Computed values

[DFT-PBEsol] K2TeBr4I2 (C2/m), -3% biaxial strain in the (010) plane, other dimensions held: hole effective mass m_h* harmonically averaged over directions = 0.794 m₀, total energy per atom referenced to zero strain = 6.609 meV per atom, mean biaxial stress (tension positive) = -1.054 GPa
[DFT (r2SCAN)] Y2Nb3FeGe4 (C222): calculated bandgap energy = 0.00 eV
[hybrid DFT (HSE06)] CsMg2Pb2As3 (Pmmm) (remark: doubtful: it includes the strain energy of another functional's geometry): formation energy from the elements = -0.33 eV per atom
[CHGNet 0.3.0 (machine-learned potential)] Zr2WTi2C5 (R-3m), at 16 GPa: cell volume per atom = 10.7 Å³ per atom
[rSCAN] Cs2MnF5 (P4/mmm) (remark: not the ground state): magnetic moment = 0.50 Bohr magnetons per atom
[DFT-PBEsol] Co5CuAl6 (Cmmm): formation energy from the elements = -0.54 eV per atom
[DFT (r2SCAN)] D019 Fe3Ge (P63/mmc), spins up-up-down-down (remark: doubtful): total energy with respect to the ferromagnetically initialised state = 106.5 meV per Fe atom
[vdW-DF-cx] Cd3Pb2Se5 (Imm2) (remark: doubtful: it relaxed to a cell whose proportions differ from the given one's by over 8%): cell volume per atom = 31.3 Å³ per atom
[MACE-MPA-0 (machine-learned potential)] TaNbPtCo3 (R3m) (remark: without LO-TO splitting): maximum zone-center phonon frequency (no LO-TO splitting) = 311 cm^-1
[SCAN] γ-molybdenum monocarbide: cell volume per atom = 10.3 Å³ per atom
[DFT (r2SCAN)] RuGaCl6 (R-3), +1.5% biaxial strain in the (0001) plane: magnetic moment = 0.12 Bohr magnetons per atom
[DFT-PBEsol] Sr2Pt3AuGa4 (P-4m2), +2% biaxial strain in the (001) plane, other dimensions held: DOS within ~0.2 eV of E_F = 0.494 states/eV per atom, total energy per atom referenced to zero strain = 9.238 meV per atom, mean biaxial stress (tension positive) = 3.625 GPa
[MACE-MPA-0 (machine-learned potential)] HfZrW2Si2 (Amm2): min. optical phonon freq. at Γ (imag. as negative) = 44.35 cm^-1
[DFT-PBEsol] Ba2CuO3 (Immm), -1.2% uniaxial strain along [010]: DOS within ~0.2 eV of E_F = 0.117 states/eV per atom, total energy per atom referenced to zero strain = 1.024 meV per atom, tension-positive uniaxial stress = -1.522 GPa
[r2SCAN+rVV10] VAg3 (Pm-3m): DOS within ~0.2 eV of E_F = 0.492 states/eV per atom, ⟨v_F⟩ = 3.984 10⁵ m/s, spin polarization around the Fermi energy = 22.41 %, largest local magnetic moment (spin contribution) = 2.771 μ_B
[MVS] VReSe4 (Cm), at 4 GPa: DOS within ~0.2 eV of E_F = 0.328 states/eV per atom
[DFT (r2SCAN)] KNbS3 (Amm2), -2.4% uniaxial strain along [001] (remark: doubtful: it relaxed to a cell whose proportions differ from the given one's by over 8%): cell volume per atom = 24.5 Å³ per atom
[DFT-PBEsol] Cd6Ni (R-3): B_0 = 80 GPa
[BEEF-vdW] Ni8CuRhAl10 (I4/mmm), +4.5% biaxial strain in the (001) plane, other dimensions held: DOS within ~0.4 eV of E_F = 0.452 states/eV per atom
[PBEsol+D3(BJ)] C4H10N12O8 (C2/c), at 1.5 GPa: calculated bandgap energy = 3.01 eV
[HSE06+D3] C12H14N4O2 (P21/c), at 4.5 GPa: cell parameter a = 7.920 Å, length of lattice vector b = 7.813 Å, unit-cell edge length c = 8.832 Å, theoretical density = 1.734 g/cm³, mean nearest-neighbor separation = 1.147 Å, shortest bond length from C to its first coordination sphere = 1.075 Å [experiment: C12H14N4O2 (P21/c): a = 8.165, b = 8.7 Å (288 K, X-ray diffraction, on the paper's own axes)]
[DFT (LDA)] Sn4CSi3 (Amm2), +1% biaxial strain in the (001) plane: DOS within ~0.2 eV of E_F = 0.110 states/eV per atom
[PET-OMat-S (machine-learned potential)] Fe2Co5Ni3 (P3m1) (remark: without LO-TO splitting): maximum zone-center phonon frequency (no LO-TO splitting) = 279 cm^-1
[DFT (r2SCAN)] In2Au2Sn3 (I4/mmm), +1.5% uniaxial strain along [010]: DOS within ~0.2 eV of E_F = 0.398 states/eV per atom
[DFT-PBEsol] sodium selenide (Na2Se) (Pn-3m) (remark: doubtful): hole effective mass m_h* harmonically averaged over directions = 1.051 m₀
[SevenNet-0 (machine-learned potential)] YInAl2O6 (Cm): min. optical phonon freq. at Γ (imag. as negative) = -111.3 cm^-1
[rMS-RPBEl] Ta3TiC2Si2 (P3m1): formation energy from the elements = -0.60 eV per atom
[PET-OMAD-S (machine-learned potential)] Cd2Pb2SeTe3 (Fmm2): min. optical phonon freq. at Γ (imag. as negative) = 22.27 cm^-1
[WC] hexagonal chromium disilicide: calculated lowest direct band-gap energy E_dir = 0.513 eV [experiment: smallest direct gap = 0.67 eV (optical absorption)]
[WC] LiCo2SbSe4 (I-42m): calculated bandgap energy = 0.00 eV
[r2SCAN+rVV10] ScGe2BiTe5 (P3m1), -1% biaxial strain in the (0001) plane: cell parameter a = 4.188 Å, unit-cell edge length c = 17.36 Å, theoretical density = 6.531 g/cm³, mean nearest-neighbor separation = 2.931 Å, shortest bond length from Bi to its first coordination sphere = 3.003 Å, distance from Bi to its farthest first-shell neighbor = 3.321 Å
[HSE06+D3(BJ)] silicon diselenide (SiSe2) (P-3m1): cell volume per atom = 20.0 Å³ per atom [experiment: SiSe2 (Ibam): volume = 28.28 Å³/atom (diffraction)]